Computed values

SmFeO3 in R3c by r2SCAN+U (remark: without LO-TO splitting) -> highest Γ-point phonon frequency 689 1/cm; vs measured: SmFeO3 (Pnma): highest zone-centre phonon = 640.5 cm⁻¹ (powder, 80 K, Raman)
BaLu2O4 in Cmcm by r²SCAN -> ΔE_f -3.5 eV/atom
V4Mo2C5 in C2/m by GGA-PBEsol -> bulk elastic modulus 246 GPa
BeAl2CSe2 in I-4m2 by r²SCAN -> elastic shear modulus 65 GPa, Young's modulus of elasticity 161 GPa
Ag2Ni3Mn3FePt(AsO4)2(PO4)4 in C2 by r2SCAN+U -> ρ 5.22 g/cc, E_compound − E_competing phases 36 meV atom⁻¹
ScCm7Mo6O30 in R-3 by r2SCAN+U -> bulk elastic modulus 132 GPa
ZnGa3ON3 in Pmn21, temperature: 300 by Boltzmann equation in PET-MAD, on a structure that the potential relaxed and DFT didn't -> relative coherence contribution to the lattice thermal conductivity at room temperature (BTE, machine-learned potential) 0.51 %, four-phonon scattering fraction for heat-carrying phonons at room temperature (BTE, MLIP) 5.1 %, mean free path above which phonons carry half of the heat at room temperature (Boltzmann transport, machine-learned potential) 272.5 nm, lattice thermal conductivity κ_a at room temperature (Boltzmann transport, ML potential) 50.18 W/m·K, κ_L along b at room temperature (BTE, MLIP) 50.88 W/m·K, lattice thermal conductivity κ_L in the c direction at room temperature from the phonon BTE with a machine learning interatomic potential 52.11 W/m·K
MoCrP4 in Cm by r²SCAN -> mean atomic volume 14 A^3/atom
Ga2SbAs in Pmn21, (010) surface by r2SCAN+rVV10 -> E_vac − E_VBM 4.7 eV
ordered MoGe0.5Si0.5 in P-6m2 by r2SCAN, with independent particles -> film k at 193 nm 2.51, n (film, λ = 193 nm) 2.84, thickness giving an optical density (OD) of 3 at a wavelength of 193 nm 40 nm
α-gallium sesquioxide in R-3c, temperature: 300, bands: hse06, carriers: electrons, doping: 19 by r2SCAN's bands fitted to HSE06's (with spin-orbit coupling) -> band gap used in the calculation (HSE06 with spin-orbit coupling) 4.62 eV
CaCu2O3 in Pmmn by HSE06, on the structure from r2SCAN+U+rVV10 -> ε_∞ 4.75